First-principles data

* GaInN$_2$ (R3m), -0.5% axial strain in the [0001] direction: HSE06@PBE calculated VBM–CBM gap 1.21 eV [experimental value: In0.5Ga0.5N (alloy, wurtzite, P63mc): band gap 1.75 eV (film, 295 K, optical absorption)]
* SnSe$_2$O$_6$ (Pa$\bar{3}$): HSE06@PBE calculated VBM–CBM gap 4.70 eV
* MoSeTe (P6$_3$mc), under biaxial strain of +0.5% in the (0001) plane: HSE06@PBE calculated VBM–CBM gap 1.02 eV
* Zn$_2$SSe (P3m1), under 1 GPa pressure: DFT-HSE06 calculated VBM–CBM gap 2.52 eV
* CdK$_4$P$_2$ (R$\bar{3}$m), -1.6% axial strain in the [11$\bar{2}$0] direction: DFT (LDA) calculated VBM–CBM gap 0.70 eV
* Ti$_2$SnBa$_3$O$_9$ (Amm2): DFT-r2SCAN calculated VBM–CBM gap 2.76 eV
* InNbO4 (P-4m2): HSE06@PBE calculated VBM–CBM gap 4.01 eV
* Ru5NiGe3Si3 (Imm2): DFT-PBEsol calculated VBM–CBM gap 0.00 eV